First-principles data

Q: What does HSE06 give for KBeP (P6<sub>3</sub>/mmc)?
A: The calculated band gap is 1.88 eV.

Experiment gives unstrained ZnS (4H, P63mc) a band gap of 3.85 eV.
Q: What does HSE12 give for 4H-zinc(II) sulfide (P6<sub>3</sub>mc) (under uniaxial strain of +1.6% in the [0001] direction)?
A: The calculated band gap is 3.72 eV.

Task: estimate the vdW-DF-cx result for hexagonal Sb2Te (P-3m1) (+1.5% biaxial strain in the (10-10) plane, other dimensions held).
Answer: calculated band gap 0.00 eV

When unstrained ScPd2Sn (BiF3 type, Fm-3m) is measured, the band gap is 0 eV (a metal, no gap).
Task: estimate the HSE03 result for Heusler ScPd<sub>2</sub>Sn (under uniaxial strain of +3% in the [001] direction).
Answer: calculated band gap 0.00 eV

Q: What does HSE06 give for Hg2Zn3S5 (R3m)?
A: The calculated band gap is 1.57 eV.

Task: estimate the PBEsol+D3(BJ) result for Ba<sub>2</sub>MgInZn<sub>2</sub>Ga<sub>4</sub> (C222) ((001) biaxial strain, ε = -1%).
Answer: calculated band gap 0.00 eV

Q: What does HSEsol give for La6MoO12 (R-3) (-0.75% biaxial strain in the (10-10) plane)?
A: The calculated band gap is 3.67 eV.

Task: estimate the revPBE0 result for MgHg<sub>3</sub>Se<sub>2</sub>Te<sub>2</sub> (Cmm2).
Answer: calculated band gap 1.36 eV

Task: estimate the HSE03+SOC result for Ag2HgBr2I2 (P1).
Answer: calculated band gap 1.99 eV

Task: estimate the r2SCAN0 result for Mg2Cd2SeS3 (Pmm2).
Answer: calculated band gap 2.76 eV

Q: What does HSE06 give for K<sub>2</sub>CaI<sub>3</sub>Br (Cm)?
A: The calculated band gap is 4.53 eV.

Task: estimate the HSE06 result for BaScGeF (P4/nmm) ((110) biaxial strain, ε = +1%).
Answer: calculated band gap 1.31 eV

Experiment gives SiC (phase not stated) at ambient pressure a band gap of 3.23 eV (one of several polytypes).
Task: estimate the WC result for SiC (carborundum) (Pnnm) (under 6 GPa pressure).
Answer: calculated band gap 0.25 eV

Q: What does mBEEF give for CsBC (P-6m2)?
A: The calculated band gap is 0.00 eV.

Measurements on SrBrI (Pnma) find an optical gap of 5.7 eV (78 K).
Q: What does evGW0@r2SCAN give for SrBrI (P4/nmm)?
A: The calculated band gap is 6.08 eV.

Task: estimate the HISS result for HfPbSe<sub>3</sub>Te (P3m1).
Answer: calculated band gap 0.00 eV